Relaxed structures from a DFT study of Pt on Li's site in LiTaO3 (R3c)

They can include metastable forms and reference structures, such as a clean host or a free molecule. Learned potentials proposed many of the starting structures, and made any amorphous part.

A periodic cell (Li37O114PtTa38, charge +6, atomic moments summing to 2.7 μB), relaxed in r2SCAN:
190
Lattice="7.706 10.3812 4.6005 12.8434 -1.483 -4.6005 -5.1374 11.8642 -4.6005" pbc="T T T"
Pt 7.697 10.379 -8.895
O 8.325 9.008 -7.617
O 6.197 10.521 -7.617
O 8.571 11.608 -7.617
Li 5.085 8.866 -6.845
Li 10.313 8.873 -6.846
Li 7.695 13.397 -6.847
Ta 10.304 5.937 -6.147
Ta 2.55 10.344 -6.147
Ta 10.243 14.855 -6.147
Ta 7.698 10.379 -5.977
O 9.614 7.49 -5.252
O 4.238 10.165 -5.252
O 9.243 13.483 -5.252
O 12.198 2.966 -5.21
O 9.271 4.614 -5.207
O 6.794 5.717 -5.223
O 11.922 5.713 -5.203
O 4.504 7.476 -5.232
O 6.727 9.017 -5.193
O 1.546 9.055 -5.202
O 11.811 9.064 -5.232
O -0.97 10.189 -5.209
O 9.364 10.219 -5.193
O 1.919 11.901 -5.208
O 7.003 11.902 -5.194
O 12.19 11.927 -5.223
O 4.113 13.494 -5.223
O 6.782 14.599 -5.233
O 11.906 14.624 -5.206
O 9.629 16.37 -5.202
O 11.87 17.984 -5.208
Li 10.29 3.012 -4.603
Li 2.555 7.42 -4.556
Li 12.834 7.404 -4.556
Li 0.022 11.819 -4.603
Li 7.708 16.313 -4.557
Li 12.784 16.307 -4.603
Li 7.714 7.378 -4.517
Li 5.092 11.864 -4.518
Li 10.289 11.892 -4.518
Ta 10.07 0.096 -3.94
Ta 7.739 4.441 -3.885
Ta 12.841 4.43 -3.858
Ta -0.024 8.9 -3.858
Ta 2.536 13.312 -3.885
Ta 12.821 13.383 -3.884
Ta -2.393 13.466 -3.941
Ta 15.419 17.575 -3.941
Ta 10.279 17.807 -3.857
Ta 5.095 8.886 -3.842
Ta 10.292 8.87 -3.843
Ta 7.707 13.379 -3.843
O 8.578 -0.163 -2.903
O 5.752 1.528 -2.916
O 10.944 1.473 -2.935
O 3.568 3.149 -2.922
O 8.708 3.093 -2.935
O 13.873 3.106 -2.931
O 6.056 4.249 -2.913
O 11.186 4.199 -2.931
O 3.216 6.007 -2.929
O 8.342 5.969 -2.913
O 13.468 5.957 -2.908
O 11.271 7.549 -2.912
O 0.985 7.594 -2.907
O 6.128 7.583 -2.905
O -1.688 8.669 -2.931
O 3.462 8.701 -2.912
O 8.626 8.681 -2.916
O 13.727 8.683 -2.929
O 0.603 10.449 -2.931
O 5.763 10.426 -2.918
O 10.905 10.417 -2.906
O 16.026 10.416 -2.922
O -1.636 12.022 -2.934
O 3.558 12.027 -2.913
O 8.705 12.032 -2.917
O 13.83 12.022 -2.913
O 0.884 13.148 -2.934
O 6.062 13.138 -2.905
O 11.196 13.142 -2.913
O 16.337 13.12 -2.914
O -1.873 14.888 -2.903
O 3.211 14.867 -2.913
O 8.364 14.887 -2.912
O 13.505 14.898 -2.936
O 6.154 16.448 -2.929
O 16.389 16.413 -2.903
O 1.007 16.489 -2.915
O 11.307 16.489 -2.931
O 3.504 17.572 -2.921
O 8.643 17.586 -2.907
O 13.789 17.642 -2.935
O 10.911 19.363 -2.931
Li 10.277 5.907 -2.307
Li 15.33 5.894 -2.272
Li 0 6.013 -2.272
Li 5.143 5.975 -2.266
Li 2.537 10.382 -2.307
Li 7.697 10.378 -2.267
Li 12.791 10.367 -2.266
Li 5.162 14.794 -2.265
Li 10.282 14.848 -2.308
Li 7.766 19.23 -2.273
Li 7.65 1.507 -2.211
Li 15.407 14.774 -2.212
Li 0.037 14.857 -2.209
Ta 0.074 3.108 -1.748
Ta 17.81 7.412 -1.748
Ta 5.214 20.619 -1.747
Ta 10.276 2.903 -1.598
Ta 5.17 3.029 -1.639
Ta 2.55 7.408 -1.564
Ta 7.705 7.408 -1.574
Ta 12.846 7.404 -1.564
Ta -0.065 11.884 -1.599
Ta 5.122 11.86 -1.574
Ta 10.27 11.869 -1.575
Ta 15.328 11.864 -1.638
Ta 2.599 16.243 -1.638
Ta 7.701 16.323 -1.563
Ta 12.885 16.35 -1.599
O 4.106 1.602 -0.671
O 17.096 11.658 -0.67
O 1.894 17.88 -0.672
O 1.692 0.005 -0.608
O 1.605 2.705 -0.593
O 6.763 2.744 -0.625
O 4.478 4.486 -0.594
O 9.613 4.455 -0.632
O 1.538 6.083 -0.63
O 6.68 6.1 -0.612
O 11.834 6.072 -0.621
O 4.193 7.209 -0.599
O 9.347 7.187 -0.604
O 14.5 7.191 -0.63
O 7.069 8.943 -0.609
O 12.197 8.927 -0.599
O 17.391 8.941 -0.594
O 1.902 8.951 -0.621
O 19.686 10.365 -0.608
O 4.109 10.548 -0.604
O 14.413 10.535 -0.595
O 9.258 10.552 -0.609
O 6.769 11.643 -0.608
O 11.914 11.637 -0.611
O 1.611 11.683 -0.632
O 4.502 13.4 -0.611
O 9.639 13.403 -0.605
O 14.779 13.386 -0.625
O 1.555 15.009 -0.624
O 6.707 15 -0.599
O 11.872 14.999 -0.632
O 4.207 16.115 -0.595
O 9.361 16.114 -0.62
O 7.059 17.862 -0.63
O 4.1 19.493 -0.593
O 1.719 20.767 -0.61
Li 5.132 8.909 -0.128
Li 10.255 8.89 -0.127
Li 7.71 13.336 -0.129
Li 7.661 4.439 -0.014
Li 2.549 4.523 0.047
Li 15.343 8.847 0.046
Li 12.862 13.316 -0.015
Li 2.574 13.382 -0.014
Li 5.203 17.765 0.046
Ta 10.256 5.815 0.646
Ta 2.468 10.447 0.646
Ta 10.374 14.875 0.645
Ta 5.118 5.92 0.722
Ta 7.699 10.379 0.705
Ta 12.85 10.373 0.721
Ta 5.128 14.843 0.722
O 3.482 5.722 1.7
O 10.943 7.399 1.684
O 5.785 7.48 1.711
O 8.688 9.034 1.685
O 3.496 9.06 1.684
O 13.841 9.055 1.698
O 6.041 10.196 1.687
O 11.167 10.173 1.713
O 8.37 11.908 1.685
O 6.144 13.486 1.713
O 8.658 14.681 1.684
O 5.775 16.36 1.699
Li 7.713 7.354 2.121
Li 5.072 11.879 2.123
Li 10.311 11.902 2.119

A periodic cell (Li15O48PtTa16, charge +6, net moment 3 μB), relaxed in HSE06 with forces of up to 0.15 eV/Å left:
80
Lattice="5.1374 -8.8982 0 -5.1374 -8.8982 0 -5.1374 -2.9661 -9.201" pbc="T T T"
Li -7.646 -16.26 -9.199
Pt -0.029 -11.861 -8.842
Ta -5.168 -14.823 -8.465
Ta -7.545 -10.277 -8.495
Ta -2.779 -10.262 -8.493
Ta -5.177 -6.143 -8.497
O -4.28 -19.553 -7.58
O -1.515 -11.696 -7.579
O -4.565 -4.329 -7.581
O -4.124 -16.122 -7.534
O -6.812 -15.075 -7.533
O -1.649 -15.018 -7.514
O -4.561 -13.267 -7.54
O -6.759 -11.682 -7.51
O -4.275 -10.564 -7.49
O -1.948 -8.873 -7.519
O -7.059 -8.827 -7.494
O -4.16 -7.287 -7.497
Li -5.169 -17.733 -6.972
Li -7.681 -13.365 -6.968
Li -2.643 -13.38 -6.954
Li -5.165 -8.892 -6.709
Ta -2.62 -16.315 -6.166
Ta -5.151 -11.878 -6.164
Ta -2.592 -7.389 -6.166
Ta -0.03 -11.86 -5.946
O -3.653 -17.622 -5.233
O -3.248 -14.785 -5.202
O -6.158 -13.181 -5.195
O -0.988 -13.232 -5.157
O -3.505 -12.114 -5.224
O -5.761 -10.337 -5.222
O -0.738 -10.342 -5.158
O -3.614 -8.685 -5.219
O -6.122 -7.648 -5.217
O -0.959 -7.605 -5.193
O -3.204 -5.841 -5.228
O -3.5 -3.104 -5.153
Li -5.167 -14.824 -4.721
Li -2.704 -10.366 -4.706
Li -7.673 -10.29 -4.705
Li -5.122 -6.024 -4.699
Ta -2.621 -13.444 -3.913
Ta -5.171 -8.893 -3.885
Ta -0.105 -8.827 -3.915
Ta -2.506 -4.412 -3.913
O -1.682 -18.016 -2.939
O -1.609 -14.689 -2.854
O -4.233 -13.562 -2.898
O 0.938 -13.497 -2.906
O -1.931 -11.877 -2.911
O -4.143 -10.204 -2.932
O 0.907 -10.201 -2.908
O -1.688 -9.077 -2.854
O 0.596 -7.366 -2.899
O -4.542 -7.347 -2.937
O -1.592 -5.745 -2.895
O -1.923 -2.909 -2.858
Li -2.618 -16.346 -2.458
Li -5.127 -11.856 -2.467
Li -2.623 -7.376 -2.473
Li -0.029 -11.859 -2.229
Ta 0.076 -14.691 -1.742
Ta -2.534 -10.537 -1.748
Ta 2.371 -10.353 -1.746
Ta -0.029 -5.93 -1.673
O -0.615 -13.326 -0.619
O -3.684 -11.609 -0.613
O 1.536 -11.627 -0.617
O -1.012 -10.616 -0.615
O 2.025 -8.809 -0.622
O -1.024 -7.266 -0.623
O -3.552 -6.25 -0.613
O 1.623 -6.12 -0.619
O -0.689 -4.393 -0.628
O -0.864 -16.318 -0.541
O -3.476 -8.904 -0.544
O -0.886 -1.457 -0.544
Li 2.452 -13.288 0
Li -0.03 -8.995 -0.001

A periodic cell (Li15O48PtTa16, charge +5, net moment 2 μB), relaxed in HSE06 with forces of up to 0.23 eV/Å left:
80
Lattice="5.1374 -8.8982 0 -5.1374 -8.8982 0 -5.1374 -2.9661 -9.201" pbc="T T T"
Li -7.634 -16.262 -9.151
Li -2.661 -16.269 -9.164
Pt -0.012 -11.855 -8.841
Ta -7.529 -10.285 -8.474
Ta -2.753 -10.27 -8.464
Ta -5.185 -6.092 -8.508
Ta -5.138 -14.818 -8.442
O -4.252 -19.541 -7.566
O -1.512 -11.708 -7.566
O -4.541 -4.312 -7.571
O -4.102 -16.12 -7.503
O -6.771 -15.063 -7.498
O -1.63 -15.042 -7.477
O -4.526 -13.26 -7.515
O -6.732 -11.684 -7.49
O -4.254 -10.549 -7.46
O -1.928 -8.865 -7.507
O -7.044 -8.839 -7.468
O -4.134 -7.222 -7.479
Li -2.609 -13.38 -6.956
Li -5.152 -17.725 -6.911
Li -7.666 -13.366 -6.938
Li -5.136 -8.86 -6.696
Ta -2.591 -16.314 -6.134
Ta -5.127 -11.872 -6.136
Ta -2.565 -7.384 -6.141
Ta -0.009 -11.861 -5.942
O -3.621 -17.624 -5.207
O -3.222 -14.783 -5.17
O -6.128 -13.183 -5.175
O -3.48 -12.105 -5.199
O -5.746 -10.338 -5.19
O -3.595 -8.686 -5.209
O -6.094 -7.647 -5.189
O -0.941 -7.629 -5.166
O -3.176 -5.837 -5.203
O -0.964 -13.229 -5.141
O -0.7 -10.348 -5.131
O -3.481 -3.11 -5.144
Li -5.15 -14.846 -4.687
Li -5.091 -6.018 -4.667
Li -2.525 -19.192 -4.608
Li -2.669 -10.357 -4.646
Ta -2.595 -13.433 -3.879
Ta -5.138 -8.895 -3.855
Ta -0.048 -8.859 -3.855
Ta -2.476 -4.403 -3.884
O -1.631 -18.004 -2.896
O -4.207 -13.537 -2.866
O 0.961 -13.496 -2.887
O -1.887 -11.871 -2.897
O -4.09 -10.203 -2.925
O 1 -10.163 -2.862
O -4.505 -7.34 -2.917
O 0.622 -7.344 -2.886
O -1.564 -5.742 -2.874
O -1.584 -14.686 -2.83
O -1.642 -9.084 -2.82
O -1.907 -2.908 -2.848
Li -2.592 -16.354 -2.393
Li -5.118 -11.804 -2.355
Li -2.584 -7.385 -2.431
Li 0.041 -11.818 -2.216
Ta 0.106 -14.687 -1.712
Ta -2.513 -10.555 -1.698
Ta 2.499 -10.347 -1.618
Ta 0.004 -5.923 -1.647
O -0.593 -13.328 -0.589
O -3.599 -11.66 -0.589
O 1.566 -11.638 -0.589
O -0.965 -10.608 -0.593
O 2.003 -8.78 -0.607
O -0.998 -7.261 -0.604
O -3.516 -6.23 -0.596
O 1.65 -6.113 -0.593
O -0.675 -4.397 -0.604
O -0.836 -16.323 -0.53
O -3.44 -8.917 -0.539
O -0.876 -1.544 -0.548
Li 0.011 -8.987 -0.01

A periodic cell (Li15O48PtTa16, charge +4, net moment 1 μB), relaxed in HSE06 with forces of up to 0.21 eV/Å left:
80
Lattice="5.1374 -8.8982 0 -5.1374 -8.8982 0 -5.1374 -2.9661 -9.201" pbc="T T T"
Li -7.641 -16.267 -9.184
Li -2.644 -16.29 -9.158
Li -5.113 -11.955 -9.199
Pt -0.009 -11.856 -8.871
Ta -5.139 -14.827 -8.46
Ta -7.547 -10.347 -8.525
Ta -2.732 -10.285 -8.489
Ta -5.171 -6.093 -8.521
O -4.257 -19.553 -7.594
O -1.524 -11.721 -7.584
O -4.511 -4.327 -7.6
O -4.112 -16.122 -7.511
O -6.775 -15.068 -7.516
O -1.626 -15.052 -7.505
O -4.521 -13.274 -7.527
O -6.702 -11.686 -7.497
O -4.233 -10.567 -7.483
O -7.087 -8.87 -7.498
O -1.924 -8.87 -7.529
O -4.135 -7.24 -7.494
Li -7.668 -13.361 -6.96
Li -5.142 -17.745 -6.921
Li -2.603 -13.393 -6.937
Li -5.157 -8.884 -6.733
Ta -2.588 -16.321 -6.151
Ta -2.563 -7.399 -6.154
Ta -5.121 -11.88 -6.146
Ta -0.002 -11.876 -5.984
O -3.614 -17.633 -5.221
O -3.193 -14.787 -5.186
O -6.125 -13.191 -5.186
O -0.96 -13.226 -5.155
O -3.473 -12.108 -5.217
O -0.681 -10.356 -5.167
O -5.742 -10.344 -5.209
O -3.582 -8.702 -5.219
O -6.083 -7.658 -5.22
O -0.933 -7.633 -5.191
O -3.179 -5.852 -5.221
O -3.476 -3.129 -5.175
Li -5.121 -14.848 -4.691
Li -2.644 -10.376 -4.584
Li -7.66 -10.309 -4.61
Li -5.102 -6.019 -4.64
Ta -2.576 -13.396 -3.86
Ta -5.135 -8.899 -3.869
Ta -0.044 -8.87 -3.873
Ta -2.487 -4.424 -3.892
O -1.639 -18.013 -2.923
O -4.221 -13.557 -2.895
O 0.954 -13.501 -2.912
O -1.946 -11.839 -2.898
O -4.11 -10.2 -2.929
O 1.002 -10.181 -2.885
O -1.634 -9.103 -2.864
O 0.628 -7.355 -2.905
O -4.517 -7.332 -2.945
O -1.576 -5.765 -2.885
O -1.906 -2.921 -2.87
O -1.581 -14.674 -2.84
Li -2.579 -16.349 -2.406
Li -5.108 -11.815 -2.354
Li -2.615 -7.441 -2.361
Li -0.016 -11.817 -2.238
Ta 0.121 -14.703 -1.696
Ta 0.001 -5.931 -1.662
Ta -2.564 -10.464 -1.614
Ta 2.497 -10.36 -1.632
O -0.832 -16.303 -0.562
O -0.601 -13.323 -0.607
O -3.605 -11.699 -0.614
O 1.574 -11.653 -0.601
O -0.955 -10.612 -0.607
O -3.337 -8.879 -0.596
O 1.992 -8.8 -0.627
O -0.982 -7.276 -0.622
O -3.497 -6.17 -0.611
O 1.652 -6.126 -0.617
O -0.669 -4.407 -0.618
O -0.873 -1.551 -0.574

A periodic cell (Li15O48PtTa16, charge +3), relaxed in HSE06:
80
Lattice="5.1374 -8.8982 0 -5.1374 -8.8982 0 -5.1374 -2.9661 -9.201" pbc="T T T"
Li -7.647 -16.263 -9.179
Li -2.639 -16.293 -9.182
Li -5.112 -11.938 -9.185
Pt 0.003 -11.863 -8.872
Ta -5.138 -14.83 -8.472
Ta -7.566 -10.341 -8.525
Ta -2.673 -10.283 -8.523
Ta -5.17 -6.076 -8.528
O -4.256 -19.514 -7.596
O -1.516 -11.727 -7.593
O -4.493 -4.347 -7.596
O -4.112 -16.128 -7.521
O -6.775 -15.064 -7.524
O -1.629 -15.048 -7.516
O -4.521 -13.285 -7.529
O -6.7 -11.681 -7.511
O -4.191 -10.591 -7.502
O -7.076 -8.864 -7.506
O -1.938 -8.853 -7.522
O -4.139 -7.234 -7.502
Li -5.147 -17.752 -6.932
Li -7.662 -13.36 -6.935
Li -2.599 -13.381 -6.934
Li -5.135 -8.899 -6.757
Ta -2.583 -16.318 -6.158
Ta -5.124 -11.881 -6.156
Ta -2.561 -7.4 -6.157
Ta 0.002 -11.868 -6.014
O -3.606 -17.631 -5.228
O -3.197 -14.783 -5.202
O -6.138 -13.173 -5.194
O -0.965 -13.211 -5.175
O -3.474 -12.103 -5.225
O -5.74 -10.335 -5.23
O -0.676 -10.349 -5.183
O -3.581 -8.703 -5.224
O -6.081 -7.646 -5.223
O -0.931 -7.63 -5.196
O -3.185 -5.851 -5.232
O -3.485 -3.131 -5.177
Li -5.135 -14.83 -4.676
Li -2.638 -10.374 -4.59
Li -7.657 -10.324 -4.593
Li -5.104 -5.999 -4.592
Ta -2.577 -13.388 -3.87
Ta -5.138 -8.899 -3.874
Ta -0.028 -8.876 -3.871
Ta -2.535 -4.437 -3.868
O -1.646 -18.027 -2.944
O -1.577 -14.66 -2.871
O -4.219 -13.556 -2.905
O 0.95 -13.558 -2.905
O -1.942 -11.833 -2.91
O -4.111 -10.205 -2.938
O 0.995 -10.193 -2.902
O -1.633 -9.098 -2.875
O -4.514 -7.35 -2.945
O 0.645 -7.361 -2.907
O -1.561 -5.771 -2.902
O -1.922 -2.927 -2.879
Li -2.53 -16.351 -2.341
Li -5.123 -11.816 -2.348
Li -2.618 -7.428 -2.348
Li 0 -11.866 -2.248
Ta 0.003 -5.937 -1.662
Ta 0.059 -14.792 -1.617
Ta -2.559 -10.454 -1.619
Ta 2.507 -10.355 -1.618
O -0.915 -16.231 -0.6
O -0.605 -13.314 -0.616
O -3.602 -11.698 -0.628
O 1.569 -11.663 -0.61
O -0.953 -10.605 -0.612
O -3.322 -8.882 -0.601
O 1.953 -8.819 -0.635
O -0.983 -7.271 -0.626
O -3.475 -6.167 -0.629
O 1.65 -6.116 -0.622
O -0.661 -4.408 -0.628
O -0.894 -1.576 -0.597

A periodic cell (Li15O48PtTa16, charge +2, net moment 1 μB), relaxed in HSE06 with forces of up to 0.13 eV/Å left:
80
Lattice="5.1374 -8.8982 0 -5.1374 -8.8982 0 -5.1374 -2.9661 -9.201" pbc="T T T"
Li -7.662 -16.31 -9.166
Li -2.622 -16.303 -9.176
Li -5.134 -11.917 -9.175
Pt -0.039 -11.867 -8.923
Ta -5.148 -14.829 -8.472
Ta -7.609 -10.355 -8.518
Ta -2.66 -10.351 -8.455
Ta -5.163 -6.048 -8.523
O -4.278 -19.501 -7.607
O -4.509 -4.35 -7.599
O -4.118 -16.122 -7.514
O -6.781 -15.056 -7.519
O -1.627 -15.036 -7.514
O -4.539 -13.281 -7.523
O -6.731 -11.678 -7.489
O -4.256 -10.566 -7.508
O -7.079 -8.85 -7.515
O -1.952 -8.849 -7.521
O -4.145 -7.234 -7.502
O -1.685 -11.679 -7.379
Li -5.147 -17.761 -6.923
Li -2.634 -13.389 -6.878
Li -7.689 -13.349 -6.891
Li -5.154 -8.893 -6.79
Ta -2.576 -16.314 -6.166
Ta -5.144 -11.874 -6.153
Ta -2.566 -7.41 -6.161
Ta -0.029 -11.871 -6.055
O -3.588 -17.629 -5.231
O -3.193 -14.772 -5.215
O -6.155 -13.174 -5.197
O -0.968 -13.213 -5.164
O -3.509 -12.096 -5.203
O -5.761 -10.335 -5.21
O -0.642 -10.335 -5.185
O -3.579 -8.71 -5.216
O -6.077 -7.64 -5.218
O -0.925 -7.623 -5.209
O -3.196 -5.867 -5.226
O -3.507 -3.158 -5.195
Li -5.137 -14.817 -4.639
Li -7.685 -10.355 -4.601
Li -2.602 -10.376 -4.603
Li -5.115 -5.986 -4.585
Ta -2.579 -13.375 -3.862
Ta -5.147 -8.902 -3.863
Ta -0.012 -8.865 -3.881
Ta -2.55 -4.454 -3.863
O -1.649 -18.017 -2.923
O -1.584 -14.659 -2.871
O 0.933 -13.562 -2.903
O -4.217 -13.547 -2.9
O -1.924 -11.828 -2.932
O -4.118 -10.202 -2.92
O 0.998 -10.193 -2.906
O -1.619 -9.113 -2.923
O -4.515 -7.357 -2.932
O 0.649 -7.353 -2.905
O -1.565 -5.766 -2.898
O -1.941 -2.926 -2.891
Li -0.011 -11.86 -2.263
Li -5.134 -11.83 -2.342
Li -2.599 -7.456 -2.304
Li 2.61 -7.434 -2.26
Ta 0.038 -14.803 -1.604
Ta -2.55 -10.433 -1.612
Ta 2.499 -10.368 -1.614
Ta 0.025 -5.938 -1.623
O -3.097 -8.834 -0.674
O -0.974 -16.211 -0.624
O -0.617 -13.323 -0.603
O -3.587 -11.683 -0.615
O 1.572 -11.68 -0.607
O -0.919 -10.63 -0.634
O 1.939 -8.84 -0.604
O -0.966 -7.231 -0.591
O -3.49 -6.154 -0.621
O 1.642 -6.133 -0.604
O -0.653 -4.392 -0.631
O -0.918 -1.61 -0.617

A periodic cell (Li15O48PtTa16, charge +1), relaxed in HSE06 with forces of up to 0.15 eV/Å left:
80
Lattice="5.1374 -8.8982 0 -5.1374 -8.8982 0 -5.1374 -2.9661 -9.201" pbc="T T T"
Li -2.602 -16.323 -9.183
Li -5.139 -11.882 -9.17
Li -2.526 -7.452 -9.164
Pt -0.097 -11.837 -8.926
Ta -5.15 -14.829 -8.483
Ta -7.668 -10.379 -8.528
Ta -5.152 -6.019 -8.538
Ta -2.586 -10.452 -8.384
O -4.318 -19.466 -7.614
O -4.523 -4.327 -7.611
O -4.114 -16.119 -7.52
O -6.781 -15.056 -7.531
O -1.616 -15.022 -7.518
O -4.55 -13.287 -7.518
O -6.771 -11.678 -7.478
O -4.29 -10.578 -7.533
O -1.945 -8.859 -7.525
O -7.091 -8.847 -7.534
O -4.138 -7.219 -7.514
O -1.897 -11.618 -7.056
Li -5.141 -17.749 -6.906
Li -2.573 -4.445 -6.87
Li -2.67 -13.416 -6.828
Li -5.155 -8.902 -6.848
Ta -2.557 -16.317 -6.189
Ta -5.157 -11.855 -6.172
Ta -2.562 -7.423 -6.175
Ta -0.077 -11.882 -6.101
O -3.562 -17.619 -5.231
O -3.187 -14.774 -5.225
O -6.184 -13.172 -5.221
O -0.966 -13.232 -5.152
O -5.781 -10.326 -5.214
O -0.575 -10.319 -5.181
O -3.573 -8.724 -5.23
O -6.062 -7.637 -5.228
O -0.911 -7.614 -5.229
O -3.197 -5.89 -5.225
O -3.542 -3.184 -5.208
O -3.586 -12.116 -5.14
Li -2.568 -10.396 -4.652
Li -5.143 -14.798 -4.614
Li -7.711 -10.384 -4.617
Li -5.11 -5.982 -4.587
Ta -2.579 -13.379 -3.861
Ta -5.149 -8.906 -3.867
Ta 0.009 -8.855 -3.896
Ta -2.549 -4.46 -3.877
O -1.897 -11.831 -2.957
O -1.61 -9.124 -2.986
O -1.641 -18.007 -2.915
O -1.59 -14.676 -2.868
O 0.927 -13.571 -2.909
O -4.199 -13.543 -2.882
O -4.114 -10.199 -2.919
O 1.009 -10.181 -2.902
O -4.507 -7.363 -2.939
O 0.655 -7.345 -2.896
O -1.557 -5.752 -2.908
O -1.944 -2.919 -2.907
Li 0 -11.862 -2.284
Li -5.127 -11.839 -2.347
Li -2.565 -7.45 -2.321
Li 2.602 -7.425 -2.209
Ta 0.028 -14.807 -1.617
Ta -2.523 -10.42 -1.634
Ta 2.504 -10.379 -1.614
Ta 0.062 -5.943 -1.58
O -0.877 -10.655 -0.664
O -2.882 -8.807 -0.739
O -1.016 -16.198 -0.639
O -0.619 -13.335 -0.604
O -3.568 -11.654 -0.614
O 1.589 -11.702 -0.613
O 1.94 -8.866 -0.571
O -3.5 -6.156 -0.632
O 1.642 -6.148 -0.577
O -0.641 -4.358 -0.642
O -0.925 -1.601 -0.626
O -0.948 -7.172 -0.544

A periodic cell (Li15O48PtTa16, net moment 1 μB), relaxed in HSE06 with forces of up to 0.11 eV/Å left:
80
Lattice="5.1374 -8.8982 0 -5.1374 -8.8982 0 -5.1374 -2.9661 -9.201" pbc="T T T"
Li -2.558 -16.253 -9.191
Li -5.188 -11.835 -9.151
Li -2.525 -7.495 -9.175
Ta -5.164 -14.826 -8.471
Ta -2.566 -10.396 -8.48
Ta -5.104 -5.971 -8.514
Ta -7.704 -10.314 -8.44
O -4.122 -16.115 -7.509
O -1.588 -15.066 -7.498
O -6.782 -15.044 -7.494
O -4.516 -13.295 -7.52
O -6.712 -11.668 -7.51
O -1.593 -11.679 -7.475
O -4.209 -10.594 -7.518
O -7.024 -8.815 -7.499
O -1.955 -8.846 -7.523
O -4.151 -7.26 -7.488
O -4.46 -4.408 -7.518
O -4.151 -19.42 -7.414
Li -2.554 -13.355 -6.911
Li -5.125 -8.91 -6.869
Li -0.008 -8.869 -6.876
Li -2.543 -4.435 -6.833
Ta -2.561 -16.301 -6.181
Ta -5.135 -11.853 -6.186
Ta -0.002 -11.841 -6.202
Ta -2.594 -7.42 -6.183
O -3.569 -17.602 -5.21
O -3.192 -14.761 -5.236
O -6.154 -13.158 -5.218
O -1.001 -13.155 -5.221
O -3.512 -12.062 -5.21
O -5.776 -10.321 -5.229
O -0.633 -10.321 -5.241
O -3.585 -8.718 -5.205
O -6.078 -7.615 -5.175
O -0.94 -7.618 -5.218
O -3.205 -5.889 -5.214
O -3.518 -3.192 -5.206
Li -7.721 -10.384 -4.651
Li -0.001 -14.804 -4.577
Li -2.569 -10.367 -4.566
Li 0.001 -5.899 -4.564
Ta -2.564 -13.35 -3.904
Ta -5.164 -8.891 -3.883
Ta -0.042 -8.875 -3.913
Ta -2.579 -4.45 -3.878
O -4.206 -13.569 -2.96
O -4.149 -10.246 -2.958
O -1.646 -9.164 -2.964
O -1.656 -18.023 -2.907
O -1.558 -14.633 -2.924
O 0.923 -13.571 -2.918
O -1.938 -11.808 -2.921
O 0.951 -10.226 -2.941
O -4.506 -7.386 -2.892
O 0.613 -7.374 -2.913
O -1.568 -5.754 -2.912
O -1.964 -2.916 -2.919
Li -0.043 -3.041 -2.407
Li -0.033 -11.896 -2.291
Li -2.544 -7.44 -2.328
Li 2.565 -7.382 -2.266
Ta 0.005 -14.817 -1.567
Ta -2.595 -10.463 -1.585
Ta 2.427 -10.369 -1.637
Ta 0.021 -5.932 -1.577
O -2.913 -8.66 -0.753
O -1.058 -16.083 -0.632
O -0.64 -13.296 -0.61
O -3.486 -11.878 -0.625
O 1.489 -11.695 -0.648
O -0.976 -10.595 -0.584
O 1.898 -8.836 -0.633
O -3.52 -6.096 -0.561
O 1.65 -6.137 -0.624
O -0.625 -4.372 -0.648
Pt -4.766 -9.369 -0.493
O -0.938 -7.157 -0.536
O -1.152 -1.785 -0.516

A periodic cell (Li15O48PtTa16, charge -1), relaxed in HSE06 with forces of up to 0.17 eV/Å left:
80
Lattice="5.1374 -8.8982 0 -5.1374 -8.8982 0 -5.1374 -2.9661 -9.201" pbc="T T T"
Li -2.517 -16.232 -9.161
Li -5.203 -11.846 -9.171
Li -2.543 -7.516 -9.164
Ta -5.177 -14.816 -8.487
Ta -2.548 -10.409 -8.472
Ta -5.042 -5.811 -8.533
Ta -7.728 -10.332 -8.447
O -4.121 -16.098 -7.53
O -1.571 -15.056 -7.516
O -6.773 -15.033 -7.487
O -4.522 -13.285 -7.544
O -6.722 -11.678 -7.516
O -1.576 -11.695 -7.465
O -4.198 -10.594 -7.516
O -1.936 -8.861 -7.518
O -7.042 -8.825 -7.514
O -4.118 -7.231 -7.519
O -4.154 -19.441 -7.388
O -4.435 -4.524 -7.252
Li -2.563 -13.364 -6.892
Li -5.132 -8.874 -6.878
Li 0.009 -8.861 -6.851
Li -2.516 -4.441 -6.786
Ta -2.533 -16.28 -6.206
Ta 0.015 -11.863 -6.173
Ta -5.139 -11.848 -6.193
Ta -2.629 -7.412 -6.21
O -5.783 -10.32 -5.25
O -3.583 -17.579 -5.232
O -3.188 -14.765 -5.242
O -6.157 -13.154 -5.216
O -1.013 -13.148 -5.176
O -3.514 -12.092 -5.236
O -0.642 -10.329 -5.22
O -3.603 -8.71 -5.228
O -6.071 -7.639 -5.191
O -0.952 -7.618 -5.225
O -3.18 -5.897 -5.179
O -3.507 -3.154 -5.146
Li -2.583 -19.234 -4.653
Li -0.002 -14.826 -4.598
Li -2.58 -10.374 -4.571
Li 0.008 -5.911 -4.553
Ta -2.566 -13.349 -3.889
Ta -5.145 -8.92 -3.857
Ta -0.056 -8.853 -3.928
Ta -2.578 -4.446 -3.864
O -4.092 -10.342 -3.124
O -1.681 -18.031 -2.96
O -4.219 -13.582 -2.962
O -1.658 -9.165 -2.967
O -1.566 -14.655 -2.921
O 0.92 -13.559 -2.905
O -1.945 -11.831 -2.905
O 0.947 -10.214 -2.94
O -4.5 -7.377 -2.922
O 0.599 -7.372 -2.909
O -1.575 -5.747 -2.886
O -1.942 -2.919 -2.898
Li -0.033 -3.056 -2.393
Li -0.062 -11.869 -2.282
Li -2.533 -7.433 -2.343
Li 2.541 -7.388 -2.276
Ta 2.421 -10.368 -1.658
Ta 0 -14.818 -1.574
Ta -2.661 -10.439 -1.593
Ta 0.013 -5.904 -1.539
O -2.925 -8.63 -0.781
O 1.484 -11.685 -0.664
O -1.05 -16.096 -0.633
O -0.649 -13.305 -0.612
O -3.474 -11.926 -0.641
O -1.015 -10.599 -0.594
Pt -4.772 -9.348 -0.583
O 1.91 -8.838 -0.635
O 1.657 -6.152 -0.614
O -3.533 -6.091 -0.557
O -0.607 -4.363 -0.633
O -0.937 -7.159 -0.521
O -1.146 -1.772 -0.529
